[DFT (r2SCAN)] Cu3As (tricopper arsenide) (P63cm, hexagonal): V/N = 13 Å³ per atom [experiment: Cu3As (P-3c1): volume = 13.48 Å³/atom (diffraction)]
[DFT (r2SCAN)] NiF2 (nickel(II) fluoride) (Pbcn, orthorhombic), (221) face: specific surface energy = 0.8 J m⁻²
[DFT (r2SCAN)] alpha-divanadium carbide: bulk elastic modulus = 260 GPa
[DFT (r2SCAN)] Cs2Cu3SnF12 (P21/c, monoclinic): min ω_opt(Γ) over both magnetic orders = 28 cm-1, spin-phonon shift Δωs-ph at q = 0 = 13 cm-1